crystal	space group	system	method	result	experiment
Cu3Au-type Pt3Ti	-	-	rSCAN	cell volume per atom 15 Å³/atom	volume = 14.80 Å³/atom (diffraction)
KRbTeSe	P3m1, no. 156	-	PET-OMat-S (machine-learned potential)	cell volume per atom 42 Å³/atom	-
SnZr2Ba3O9	P-3m1, no. 164	-	PET-OMAD-S (machine-learned potential)	shear modulus (VRH average) 90.54 GPa; E_VRH 226.6 GPa; elastic stiffness constant C11 269.6 GPa; elastic stiffness constant C12 90.16 GPa; elastic stiffness constant C13 96.12 GPa; elastic stiffness constant C33 263.6 GPa	-
CsHO	Cmc2_1, no. 36	-1.5% biaxial strain in the (001) plane	PBEsol	lowest optical-branch frequency at the BZ center (negative for an imaginary mode) 62.03 cm^-1; average high-frequency dielectric constant 3.146; zero-frequency electronic refractive index (directional average) 1.774	-
LiAuTiMg	F-43m, no. 216	-	PET-MAD-S 1.6 (machine-learned potential)	shear modulus (VRH average) 39.59 GPa; E_VRH 102.5 GPa; elastic stiffness constant C11 109.8 GPa; elastic stiffness constant C12 69.60 GPa; elastic stiffness constant C44 62.15 GPa; Hill-averaged Poisson ratio 0.294	-
SnIn2ZnSb4	I-42m, no. 121	-	HSE06	calculated energy band gap 0.3 eV	-
LiBaSF	P4/nmm	-	PBEsol	static εr 11	-
Pb4Sr2Sb3As	Cm, no. 8	-	PET-OMAD-S (machine-learned potential)	lowest optical-branch frequency at the BZ center (negative for an imaginary mode) 24.89 cm^-1	-